First-principles data

crystal; space group; functional; result; lab value
Cu2CdSnSe4 (copper cadmium tin selenide); No. 25; PBEsol; density of states within about 0.2 eV of the Fermi level 0.097 states/eV per atom; -
tetragonal Mo2B; I4/mcm; HSE06; volume 12.0 Å³ per atom; volume = 12.15 Å³/atom (diffraction)